Simulation summary

At the HSEsol level, Cs₂Te₅ in Cmcm shows a calculated lowest direct bandgap of 0.91 eV, a calculated band gap in the presence of spin-orbit coupling of 0.82 eV, a ρ of 5.23 g/cm³ and an energy relative to competing phases of -8 meV atom⁻¹.
At the hybrid DFT (HSE06) level, CdI2-type HfS₂ shows a calculated lowest direct bandgap of 2.81 eV.
At the hybrid DFT (HSE06) level, NaTaN₂ in Fd3̄m shows a calculated lowest direct bandgap of 0.96 eV.
According to hybrid DFT (HSE06), In₂(CN₂)₃ in R3̄c has a calculated lowest direct bandgap of 3.38 eV, a calculated band gap in the presence of spin-orbit coupling of 3.38 eV, a ρ of 3.73 g/cm³ and an energy relative to competing phases of 77 meV atom⁻¹.
According to hybrid DFT (HSE06), MgAl₂GeN₄ in I4̄2m has a calculated lowest direct bandgap of 4.73 eV and a calculated band gap in the presence of spin-orbit coupling of 4.73 eV.
At the hybrid DFT (HSE06) level, Li₂CN₂ in I4/mmm shows a calculated lowest direct bandgap of 4.87 eV, a ρ of 1.53 g/cm³ and an energy relative to competing phases of -326 meV atom⁻¹. Experiment gives it a density of 1.51 g/cm³ (tetragonal).
At the r2SCAN+U level, GaCrTeO₆ in P4₂nm shows a calculated lowest direct bandgap of 2.44 eV.
At the hybrid DFT (HSE06) level, LiMgInO₃ in Imm2 shows a calculated lowest direct bandgap of 4.59 eV.
At the hybrid DFT (HSE06) level, BaCuScS₃ in Cmcm shows a calculated lowest direct bandgap of 1.99 eV and a calculated band gap in the presence of spin-orbit coupling of 1.76 eV. In experiments on it, the band gap is 2.06 eV (powder, diffuse reflection spectroscopy).
According to hybrid DFT (HSE06), Cu₂TiO₃ in Cmc2₁ has a calculated lowest direct bandgap of 3.01 eV.
According to r2SCANh, LaCrSbO₆ in Cc has a calculated lowest direct bandgap of 2.18 eV, a ρ of 5.70 g/cm³ and an energy relative to competing phases of 23 meV atom⁻¹.
According to hybrid DFT (HSE06), CdSc₂Se₄ in Fd3̄m has a calculated lowest direct bandgap of 1.37 eV.
According to hybrid DFT (HSE06), Ra₂La₂O₅ in Cmce has a calculated lowest direct bandgap of 4.65 eV, a ρ of 8.27 g/cm³ and an energy relative to competing phases of 69 meV atom⁻¹.
At the hybrid DFT (HSE06) level, Cs₂ZnSnTe₄ in I4̄2m shows a calculated lowest direct bandgap of 2.17 eV, a calculated band gap in the presence of spin-orbit coupling of 1.42 eV, a ρ of 5.03 g/cm³ and an energy relative to competing phases of 23 meV atom⁻¹.
At the hybrid DFT (HSE06) level, ZrSnO₄ in P2/c shows a calculated lowest direct bandgap of 5.46 eV.
According to hybrid DFT (HSE06), ScAl(BO₃)₂ in R3̄ has a calculated lowest direct bandgap of 6.76 eV, a ρ of 3.53 g/cm³ and an energy relative to competing phases of 14 meV atom⁻¹.